ZnTa3Se6 (P6322) by r2SCAN meta-GGA → atomic volume 20.6 Å³/atom
CrB-type ZrCo by r²SCAN+rVV10 → atomic volume 16.2 Å³/atom [experiment: ZrCo (Pm-3m): volume = 16.09 Å³/atom (diffraction)]
BaAu2O2 (I41/amd) by r2SCAN meta-GGA → theoretical density 9.76 g/cc, E_hull (compound itself excluded from the hull) 73 meV per atom, cohesive energy 4.16 eV atom⁻¹
LiTaO₂ (Cm, no. 8) by r²SCANh → atomic volume 9.8 Å³/atom